Simulation summary

compound, symmetry, case, theory, remark, result, measured
β-HgS, "F-43m, no. 216", [001] axis strained uniaxially by +0.5%, HSEsol, -, "calculated smallest direct gap 0.329 eV; energy relative to the unstrained cell 0.099 meV/atom; uniaxial stress, positive in tension 0.252 GPa", "HgS (F-43m): optical gap 0.54 eV (film, absorption edge from transmission and reflection)"
NbRuP, F-43m, -, revPBE0, -, calculated smallest direct gap 3.141 eV, -
Ta2S5, "C2/c, no. 15", -, LDA, -, calculated smallest direct gap 0.473 eV, -
CsBrF6, "R-3m, no. 166", "biaxial ε∥ = +2.25%, (11-20) plane", PBEsol, -, calculated smallest direct gap 3.987 eV, -
CdHfN2, "R-3m, no. 166", "biaxial ε∥ = +1.6%, (0001) plane", HSE06, -, "calculated smallest direct gap 3.282 eV; energy relative to the unstrained cell 9.062 meV/atom; mean in-plane stress, positive in tension 7.205 GPa", -
KBiSTe, "R3m, no. 160", -, evGW@r2SCAN, -, calculated smallest direct gap 2.414 eV, -
CsNa2RhCl6, "R-3, no. 148", at p = 8 GPa, MN12-SX, -, calculated smallest direct gap 4.357 eV, -
rhombohedral KNbO3, "R3m, no. 160", [1-100] axis strained uniaxially by +1.5%, PBEsol, -, calculated smallest direct gap 2.817 eV, -
Pb2CdI6, "P-31m, no. 162", -, rVV10, -, calculated smallest direct gap 2.312 eV, -
InVO4-V, -, -, DD-r2SCANH, -, calculated smallest direct gap 3.314 eV, -
CaAgAs, "P63mc, no. 186", -, HSE06, -, calculated smallest direct gap 0.507 eV, -
Au2CdI4, "I-42m, no. 121", -, B3LYP+SOC, -, calculated smallest direct gap 1.865 eV, -
ordered Ga0.2Al0.8N, "I4/m, no. 87", at p = 4 GPa, HSE06, -, calculated smallest direct gap 5.389 eV, -
Ga2AlNAs2, Cm, -, HSE06, doubtful, calculated smallest direct gap 0.388 eV, -
AgI, "Cmme, no. 67", -, LDA, -, calculated smallest direct gap 2.106 eV, AgI (P63mc): band gap 2.8 eV
Sc2ZnGeO6, R3, -, HSE06, -, calculated smallest direct gap 5.311 eV, -